DFT results

When monoclinic CN2Ti3 (C2/m) is calculated with DFT-PBEsol, the D(E) averaged from about 0.4 eV below to about 0.4 eV above E_F is 0.341 states/eV per atom.

When the (0 0 1) facet of tetragonal GeO2 (7.2 Å thin film) is calculated with PBE+rVV10L, the calculated VBM–CBM gap is 0.58 eV. When bulk GeO2 (rutile, P42/mnm) is measured, the band gap is 4.6 eV.

When the (11-20) surface of CdZnSe2 (P3m1) (8.2 Å film) is calculated with HSE06@PBE, the EA is 3.83 eV.

When the (100) surface of GaSb (I-4m2) (10.9 Å film) is calculated with DFT (LDA), the D(E) averaged from about 0.2 eV below to about 0.2 eV above E_F is 0.368 states/eV per atom.

We ran MACE-MPA-0 (machine-learned potential) on Co3Ni2Si10 (C2/m) and found that its ΔE_f is -0.46 eV per atom.

We ran MACE-MPA-0 (machine-learned potential) on monoclinic AlGa3N6Sc2 (Cm) and found that its arithmetic mean of the Voigt and Reuss shear moduli is 51.71 GPa, its isotropic Young's modulus in the Voigt–Reuss–Hill (VRH) scheme is 137.9 GPa and its highest Γ-point phonon frequency of the simulation cell is 684.4 cm⁻¹.

We ran DFT-PBE on the (0001) facet of akimotoite (MgO3Si) (18.3 Å thin film) and found that its nearest-neighbor distance averaged over all atoms is 1.826 Å, its height difference between the highest and lowest nuclei in the film is 16.58 Å and its minimum distance between any two atoms is 1.760 Å.

When neutral Va_Ti in rhombohedral HfN4TiZr2 (R3m) (32-atom cell, μ_i = μ_i(pure element)) is calculated with DFT-PBEsol, the formation enthalpy is 3.52 eV.

We ran r2SCAN+D3(BJ) on the (100) surface of Sr2HfSnO6 (I4/m) (5.6 Å film) and found that its E_surf is 1.42 J/m2.

When cubic Au (Fm-3m) is calculated with PBE+SOC, the D(E) averaged from about 0.2 eV below to about 0.2 eV above E_F is 0.295 states/eV per atom and the ⟨v_F⟩ is 13.02 10⁵ m/s.

When antiferrodistortive O3SrTi is calculated with PET-MAD-S 1.6 (machine-learned potential), the cell volume per atom is 11.9 Å³/atom. As measured, O3SrTi (I4/mcm) has a volume of 11.84 Å³/atom (diffraction).

When the (0 1 0) facet of orthorhombic HfO2 (Pca2_1) (5.0 Å thin film) is calculated with HSE06@PBE, the calculated direct band gap is 5.426 eV. As measured, bulk HfO2 (monoclinic, P21/c) has a smallest direct gap of 5.61 eV (powder, 300 K, diffuse reflectance).

We ran DFT-PBE on Hf_Ti (site 1 of 3) in monoclinic ordered Zr0.5Ti0.5N (Pm) (1 out of 6) and found that its a-axis lattice constant is 4.473 Å, its lattice parameter b is 4.472 Å, its c-axis lattice parameter is 7.070 Å, its average distance from the dopant site to its 6 nearest neighbors is 2.239 Å and its relative change in mean atomic volume is 1.397 %.

When a neutral O vacancy (site 7 of 8) in HfZr2TiO8 (Cm) (36-atom cell, from the pure elements) is calculated with DFT (r2SCAN), the formation enthalpy is 6.37 eV.

When the (0 1 0) facet of orthorhombic FeNi (Cmmm) (16.1 Å thin film) is calculated with DFT-PBE, the D(E) averaged from about 0.2 eV below to about 0.2 eV above E_F is 0.811 states/eV per atom, the spin polarization around the Fermi energy is -67.85 % and the largest local magnetic moment (spin contribution) is 2.934 μB.

We ran PBE+D3(BJ) on an ultrathin sheet of monoclinic ordered MoS0.25Te1.75 (Pm) (1-layer slab) and found that its nearest-neighbor distance averaged over all atoms is 2.665 Å, its thickness d from the bottommost to the topmost atom is 10.49 Å, its a-axis lattice constant is 3.395 Å and its lattice parameter b is 6.209 Å.